Computed values

[HSE06@PBE] Sn₂BiTaO₆ [Pmm2, #25]: computed smallest direct gap = 2.634 eV
[LAK] cubic perovskite SrNbO₃: volume = 13.8 Å³ per atom [observed: SrNbO3 (Pnma): volume 13.07 Å³/atom (diffraction)]
[DFT (r2SCAN)] NaCoMnO₄ [Pmmn, #59]: net magnetic moment = 0.43 μB per atom
[LAK] SnSi₅ [I-4m2, #119]: hole mass (harmonic mean over directions) = 0.207 m_e